DFT results

tetragonal La₂Pd₂O₅ [P4₂/m], shear strain of +4.5% between the [001] and [110] directions / r2SCAN50+SOC / calculated lowest direct bandgap: 6.662 eV
3R-copper(I) gallium oxide, biaxially strained by +1% in the (10-10) plane, cell otherwise fixed / r2SCAN50 / calculated lowest direct bandgap: 7.489 eV [experimental value: unstrained CuGaO2 (Pna21): band gap 1.47 eV (powder, diffuse reflectance absorption edge)]